Formula & Space group & Case & Theory & Result & experiment \\
\hline
Mn3Pd12Sb & P4/mmm & neutral antimony antisite on the manganese site (Sb_Mn) (site 2 of 2), cell size N_atoms = 32 & GGA-PBEsol & average DOS within approximately ±0.4 eV of the Fermi level 0.711 states/eV per atom; spin polarization near the Fermi level 11.99 %; total spin magnetic moment of the cell 22.05 μ_B; maximum atom-resolved spin moment 4.010 μ_B & - \\
MoAl & Fd-3m & - & PBEsol+DMFT & largest persistent d-electron local moment in the paramagnet 0.043 μ_B; max. d-shell μ_inst 1.726 μ_B; quasiparticle mass renormalization 1.088 & - \\
Pt6PdSn & P4/mmm & neutral vacancy on the palladium sublattice (V_Pd), relative to the pure elements, supercell of 32 atoms & PET-OMat-S (machine-learned potential) & formation enthalpy 0.77 eV & - \\
(110) RhNi3Al4 surface & P4/mmm & thickness t = 10.2 Å & GGA-PBEsol & surface energy σ 1.86 J/m^2 & - \\
Mg2Pd3Sn2 & R3m & (11-20) surface, 6.7 Å film & GGA-PBEsol & WF 4.32 eV & - \\
(110) In3Se2S2 surface & C2/m & thickness t = 14.8 Å & PET-OMat-S (machine-learned potential) & surface energy σ 0.25 J/m^2 & - \\
Mo2Ir3Co3 & P-6m2 & - & PBEsol+DMFT & largest persistent d-electron local moment in the paramagnet 0.406 μ_B; max. d-shell μ_inst 1.772 μ_B & - \\
(11-20) HfTaSi2C4 surface & P3m1 & thickness t = 8.1 Å & rMS-RPBEl & WF 3.18 eV & - \\
NiAl & P-3m1 & indium atom occupying an aluminum lattice site (In_Al) (next to 9 Al and 3 Ni), 1 out of 27 & r²SCAN & average DOS within approximately ±0.4 eV of the Fermi level 0.708 states/eV per atom & - \\
NbW & P4/nmm & neutral vacancy on the niobium sublattice (V_Nb), 32-atom host supercell, W-rich regime & GGA-PBEsol & formation enthalpy 3.93 eV & - \\
(010) BiSeI surface & Pnma & thickness t = 4.2 Å & LDA & calculated VBM–CBM gap 1.87 eV & bulk BiSeI (Pnma): band gap = 1.29 eV (powder, diffuse reflectance) \\
(110) TaCuZn2 surface & P4mm & thickness t = 5.9 Å & GGA-PBEsol & average DOS within approximately ±0.2 eV of the Fermi level 0.452 states/eV per atom & - \\
Fr2NaTlCl6 & Fm-3m & neutral thallium antisite on the francium site (Tl_Fr), relative to the pure elements, supercell of 40 atoms & GGA-PBEsol & formation enthalpy 2.46 eV & - \\
2H-VSe2 & - & - & LDA (VWN) & average DOS within approximately ±0.2 eV of the Fermi level 0.583 states/eV per atom; spin polarization near the Fermi level -40.87 %; maximum atom-resolved spin moment 0.777 μ_B & - \\
MgLaCu2Al & I-4m2 & - & HSE06 & calculated VBM–CBM gap 0.00 eV & - \\
U2Co2In & P4/mbm & yttrium atom occupying a uranium lattice site (Y_U), 1 out of 12 & GGA-PBEsol & substitution energy E_sub -1.15 eV & - \\
Mg2CdZnSe4 & I-42m & - & r²SCAN & a 5.943 Å; cell length c 11.75 Å & - \\
cubic Zr3N4 & - & ruthenium atom occupying a zirconium lattice site (Ru_Zr), 1 out of 12 & LDA & calculated E_gap (HOMO-LUMO) 0.022 eV & - \\
Ti6ZnBi & P-6m2 & lead atom occupying a bismuth lattice site (Pb_Bi), 1 out of 6 & HSE06 & average DOS within approximately ±0.4 eV of the Fermi level 0.663 states/eV per atom & - \\
Mg4LaGa3 & P4/mmm & neutral vacancy on the gallium sublattice (V_Ga) (9-fold site), cell size N_atoms = 32 & vdW-DF-C09 & average DOS within approximately ±0.4 eV of the Fermi level 0.404 states/eV per atom & - \\
(11-20) AuGaS2 surface & R-3m & thickness t = 7.2 Å & optPBE-vdW & calculated minimum vertical band gap 2.214 eV & - \\
Ca4AuAgN2 & Amm2 & - & SevenNet-l3i5+D3(BJ) (machine-learned potential) & softest optical mode frequency at q = 0 (negative if unstable) 37.36 cm⁻¹ & - \\
Zr4GaCo & I422 & - & r²SCAN & average DOS within approximately ±0.4 eV of the Fermi level 1.145 states/eV per atom; Voigt–Reuss–Hill shear modulus 30.63 GPa; E_Hill 84.64 GPa; Poisson's ratio from the Hill-averaged bulk and shear moduli 0.382; polycrystalline longitudinal sound velocity 4.739 km s⁻¹; transverse elastic wave velocity in the polycrystal 2.074 km s⁻¹ & - \\
Sr2Ag4GaSn3 & C222 & - & HSE06 & average DOS within approximately ±0.4 eV of the Fermi level 0.396 states/eV per atom & - \\